DFT results

aluminum arsenide (AlAs) / DFT (PBEsol) / atomic volume: 22.8 Å^3/atom [measured: volume 22.67 Å³/atom (diffraction)]
Ta-Cu-Al compound TaCuAl (#74) / EAM (force field) (remark: doubtful: it relaxed to a cell whose proportions differ from the given one's by over 8%) / atomic volume: 15.2 Å^3/atom
Se3 Si1 Tl2 (#2), -2.4% (001) biaxial strain / DFT (PBEsol) / atomic volume: 27.0 Å^3/atom
bismuthinite (Bi2S3) / SCAN+rVV10 / atomic volume: 25.1 Å^3/atom [measured: volume 24.91 Å³/atom (diffraction)]
InBr2I (P-1), at 2 GPa / rVV10 (remark: doubtful: it relaxed to a cell whose proportions differ from the given one's by over 8%) / atomic volume: 32.5 Å^3/atom
Pb3 Se1 Te2 (#164) / r2SCAN meta-GGA / atomic volume: 33.0 Å^3/atom
Ni-Cu-Pt compound NiCu2Pt (#123) / DFT-LDA / atomic volume: 11.7 Å^3/atom
MgSO4 (Pmn21) / r2SCAN meta-GGA / atomic volume: 10.7 Å^3/atom [measured: MgSO4 (Pnma): volume 11.39 Å³/atom (300 K, diffraction)]
ordered GaTe0.5S0.5 (#186), +0.8% (0001) biaxial strain / r2SCAN+D3(BJ) / atomic volume: 26.2 Å^3/atom
Cu-Al compound CuAl (#38) / r2SCAN meta-GGA / atomic volume: 14.6 Å^3/atom [measured: CuAl (C2/m): volume 14.03 Å³/atom (diffraction)]
MgGeN2 (R-3m) / PET-OMAD-S (machine-learned potential) / atomic volume: 9.5 Å^3/atom
As1 Bi1 O8 Ta2 (#2) / DFT (PBEsol) / atomic volume: 13.2 Å^3/atom
Ti-Al compound Ti2Al (#189) / r2SCAN+rVV10 / atomic volume: 16.6 Å^3/atom
Ge1 Ni2 Pd2 Si1 (#99) / optPBE-vdW / atomic volume: 13.6 Å^3/atom
ordered PdIn0.5Al0.5 (#194) / r2SCAN meta-GGA / atomic volume: 16.8 Å^3/atom
lanthanum scandium oxide (LaScO3) (#148) / WC / atomic volume: 14.1 Å^3/atom [measured: LaScO3 (Pnma): volume 13.31 Å³/atom (diffraction)]
Ca2SiF8 (C2/m) / SCAN+rVV10 / atomic volume: 12.1 Å^3/atom
Pd-In-Ga-Al compound Pd4InGaAl4 (#12) / HSE12s / atomic volume: 16.7 Å^3/atom
scandium telluride (Sc2Te3) (#167) / DFT-LDA / atomic volume: 28.1 Å^3/atom [measured: Sc2Te3 (Fddd): volume 29.41 Å³/atom (298 K, diffraction)]
Cs2 Ge1 Hg1 Se4 (#82) / r2SCAN meta-GGA / atomic volume: 34.8 Å^3/atom
Al5 Bi3 Ga2 P4 (#160) / PET-MAD-S 1.6 (machine-learned potential) / atomic volume: 25.0 Å^3/atom
lutetium niobium oxide (LuNbO4) (#125) / mBEEF / atomic volume: 11.7 Å^3/atom
TiMo3S6Te2 (P3m1) / HSE06+D3(BJ) / atomic volume: 18.5 Å^3/atom
Mo-In compound Mo3In (#123) / r2SCAN meta-GGA / atomic volume: 17.1 Å^3/atom